Simulation summary

- MgSnAs2 (R3m), -1.5% uniaxial strain along [0001]: PBEsol volume per atom 28 Å^3/atom
- In (I4/mmm): PBE volume per atom 27 Å^3/atom; vs measured: volume = 26.14 Å³/atom (diffraction)
- V3Al (Pm-3n, cubic): PBEsol volume per atom 13 Å^3/atom
- Sc3Y2Al3N8 (Cm, monoclinic): r2SCAN volume per atom 11 Å^3/atom
- Sr3CdNb2O9 (P-3m1, trigonal): r2SCAN+rVV10 volume per atom 14 Å^3/atom
- Na4AgAlSn2 (C2/m, monoclinic), +2% strain applied along the [001] axis: PET-OMAD-S (machine-learned potential) volume per atom 26 Å^3/atom
- W2C (P-31m): r2SCAN volume per atom 13 Å^3/atom
- TiNb3N2 (Imm2, orthorhombic): PBEsol volume per atom 13 Å^3/atom
- TiSi2O6 (C2, monoclinic), (001) plane strained biaxially by -1.6%: AM05+U volume per atom 15 Å^3/atom
- Pb3SeO6 (Cmcm, orthorhombic): rVV10 volume per atom 20 Å^3/atom
- Pt2PdTiSi4 (Pm, monoclinic): revPBE volume per atom 16 Å^3/atom
- YInAlN3 (P4mm), at 6 GPa: PBEsol volume per atom 12 Å^3/atom
- InYAl2N4 (P-42m, tetragonal): PBE volume per atom 14 Å^3/atom
- PtNiSi (P3m1, trigonal): PBE volume per atom 14 Å^3/atom
- rhombohedral bismuth selenide (R-3m, rhombohedral): PBE+D3(BJ) volume per atom 28 Å^3/atom; vs measured: volume = 28.38 Å³/atom (diffraction)
- CsCl-type cesium iodide, (110) plane strained biaxially by -2.4%: PBEsol volume per atom 46 Å^3/atom; vs measured: unstrained CsI (Pm-3m): volume = 47.62 Å³/atom (diffraction)
- NaCl-type gallium phosphide: PET-MAD-S 1.6 (machine-learned potential) volume per atom 17 Å^3/atom; vs measured: GaP (F-43m): volume = 20.24 Å³/atom (diffraction)
- Al2InGaO6 (P-6m2, hexagonal): SevenNet-0 (machine-learned potential) volume per atom 11 Å^3/atom
- In2YAlN4 (P3m1, trigonal): PBE volume per atom 15 Å^3/atom
- HfZr3Si4Se4 (I4mm, tetragonal): MACE-MPA-0 (machine-learned potential) (remark: doubtful: it relaxed to a cell whose proportions differ from the given one's by over 8%) volume per atom 18 Å^3/atom
- h-BN (P63/mmc), +3% biaxial strain in the (0001) plane: LDA volume per atom 9 Å^3/atom; vs measured: unstrained BN (P63/mmc): volume = 9.04 Å³/atom (diffraction)
- CuCo2 (C2/m, monoclinic): EAM (force field) volume per atom 11 Å^3/atom
- ZrSi5N8 (I-4), +0.8% uniaxial strain along [100]: GFN1-xTB (tight binding) volume per atom 11 Å^3/atom
- MoCo2B4 (Immm, orthorhombic): PBE volume per atom 8 Å^3/atom; vs measured: volume = 8.34 Å³/atom (diffraction)
- HgZnSeTe (R3m), +1.2% biaxial strain in the (0001) plane: Stillinger-Weber (force field) volume per atom 29 Å^3/atom
- theta-TaN (P-6m2), -3% biaxial strain in the (0001) plane: MACE-MPA-0 (machine-learned potential) volume per atom 10 Å^3/atom; vs measured: unstrained TaN (P-6m2): volume = 10.78 Å³/atom (diffraction)
- rock-salt sodium hydride: r2SCAN+D3(BJ)-ATM volume per atom 13 Å^3/atom; vs measured: volume = 14.53 Å³/atom (diffraction)
- NaAgSc2S4 (C2/m, monoclinic), at 1 GPa: PBEsol volume per atom 19 Å^3/atom
- Pb3SnS4 (P4/mmm, tetragonal): PET-OMat-S (machine-learned potential) volume per atom 27 Å^3/atom
- InAlSb2 (Pmm2): RPBE volume per atom 27 Å^3/atom
- marcasite iron ditelluride, +2% strain applied along the [010] axis: PET-OMat-S (machine-learned potential) volume per atom 22 Å^3/atom; vs measured: unstrained FeTe2 (Pnnm): volume = 21.44 Å³/atom (diffraction)
- In2Al4N5Sb (P3m1, trigonal), (0001) plane strained biaxially by +1%: rev-vdW-DF2 volume per atom 15 Å^3/atom